- tetragonal Mg4Na (I4/m): r²SCAN volume per atom 24.4 Å^3/atom
- cubic MnCrVTi3C (F-43m): r²SCAN volume per atom 13.7 Å^3/atom
- hexagonal Rh2FeCuO5 (P-6m2): r²SCANh volume per atom 11.2 Å^3/atom
- trigonal Sn2Zn5Pt3 (P-3m1): r²SCAN volume per atom 17.2 Å^3/atom
- half-Heusler PtYSb: r²SCAN+rVV10 volume per atom 23.5 Å^3/atom [lab value: volume = 23.05 Å³/atom (diffraction)]
- monoclinic CrNi4MgO7 (C2/m): HSE volume per atom 9.5 Å^3/atom
- 2H-MnBaO3 (P63/mmc): r²SCAN+U volume per atom 13.7 Å^3/atom [lab value: volume = 13.54 Å³/atom (diffraction)]
- monoclinic Sc2Ni2Te5 (C2/m): r²SCAN+rVV10 volume per atom 26.1 Å^3/atom